formula; space group; system; method; remark; result; experiment
Ta2NbVO10; Pm; +2% biaxial strain in the (100) plane; DFT-PBE; doubtful; hole mass (harmonic mean over directions) 2.888 m_e; -
ordered Hf0.25Zr0.75O2; R-3m, #166; -; SevenNet-0 (machine-learned potential); -; volume 11.3 Å³ per atom; -
Ca3Ga8; Immm; -; DFT-PBEsol; -; computed band gap 0.00 eV; -
Ni3B; Pnma, #62; at 12 gigapascals; PET-OMat-S (machine-learned potential); -; volume 9.0 Å³ per atom; Ni3B (Pnma) at ambient pressure: volume 9.48 Å³/atom (293 K, diffraction)
YScGaN3; P3m1, #156; -1% (0001) biaxial strain; DFT-PBE; -; "lowest optical phonon at the zone centre (negative if imaginary) 88.81 cm⁻¹; mean electronic relative permittivity 9.686"; -
PdNi3; R-3m; spins alternating (11-20) planes; DFT-PBE; -; "density 9.655 g/cm³; mean distance to the nearest neighbour 2.514 Å"; -
chalcopyrite CuAlS2; I-42d, #122; -; MACE-MPA-0 (machine-learned potential); -; volume 18.8 Å³ per atom; volume 18.38 Å³/atom (diffraction)
YSc3Ga3N7; R3m, #160; -; DFT (LDA); -; computed smallest direct gap 1.174 eV; -
NbMoSi; P-62m; -; PET-OMat-S (machine-learned potential); -; energy of formation -0.53 eV per atom; -
ordered SnS1.75Se0.25; R3m, #160; -; HSE06@PBE; -; computed smallest direct gap 1.680 eV; -
Ti2NbGe6; C222, #21; -2% (010) biaxial strain; DFT-PBE; -; "density of states within about 0.2 eV of the Fermi level 0.345 states/eV per atom; mean in-plane stress, positive in tension -6.914 GPa"; -
SnPbSeTe; -; sheet; DFT (LDA); doubtful; ionization potential 4.17 eV; -
GeSSe; Cc, #9; -; DFT-PBE; -; volume 27.4 Å³ per atom; -
Ti2NbTaSi4; Pmmm; +0.8% biaxial strain in the (010) plane; DFT-PBEsol; -; computed band gap 0.00 eV; -
LaLuCr2O6; Pmc21; -; PBE+U; -; net moment 0.00 μB per atom; -
IrNi3Si4; Pm, #6; -; DFT-PBE; -; volume 12.9 Å³ per atom; -